First-principles data

r2SCAN+D3(BJ) predicts that Nb2CS2 (R-3m) has an a of 3.277 Å, a c of 25.45 Å, a density ρ of 5.514 g/cc and a mean nearest-neighbor separation of 2.335 Å. Measurements on it find a = 3.274, c = 25.465 Å (diffraction).
vdW-DF2 gives In2Ba3O6 (I4/mmm) (biaxially strained by -2.4% in the (001) plane) a median of the energy distribution of optical transitions of 6.641 eV, an energy relative to the unstrained structure of 12.48 meV/atom and a mean biaxial stress (tension positive) of -4.424 GPa.
LDA (VWN) predicts that AlRu3Co4 (Cm) has a DOS within ~0.2 eV of EF of 1.198 states/eV per atom, a near-EF spin polarization of -18.19 % and a largest single-site spin moment (m_max) of 1.399 μ_B.
PBEsol predicts that HfTiCSi (R3m) has a DOS within ~0.2 eV of EF of 0.397 states/eV per atom and a ⟨vF⟩ of 4.802 10⁵ m/s.
HSE06 predicts that MnYCsCl6 (P312) has a calculated band gap of 5.49 eV.
LAK gives AlPd4 (I4/m) a DOS within ~0.2 eV of EF of 0.468 states/eV per atom.
HSE06 gives Al2CrTa3C2 (P3m1) (biaxially strained by +2% in the (0001) plane) a calculated band gap of 0.00 eV.
r2SCAN predicts that ZrTiPd2Si2 (P-4m2) (P-4m2 order with 33% unlike pairs) has an a of 4.411 Å, a c of 5.706 Å, a density ρ of 6.105 g/cc and a mean nearest-neighbor separation of 2.608 Å.